DFT results

| Formula | Symmetry | Theory | Mean atomic volume [Å^3/atom] | measured |
|---|---|---|---|---|
| TiSnPtSe6 | Cm | MACE-MPA-0+D3(BJ) (machine-learned potential) | 22.8 | - |
| chalcopyrite CuAlSe2 | I-42d | r2SCAN meta-GGA | 21.6 | volume 21.54 Å³/atom (diffraction) |
| Nb2Se5 | C2/c | DFT (PBEsol) | 22.9 | - |
| CsRbPdH4 | P-4n2 | optB86b-vdW | 22.1 | - |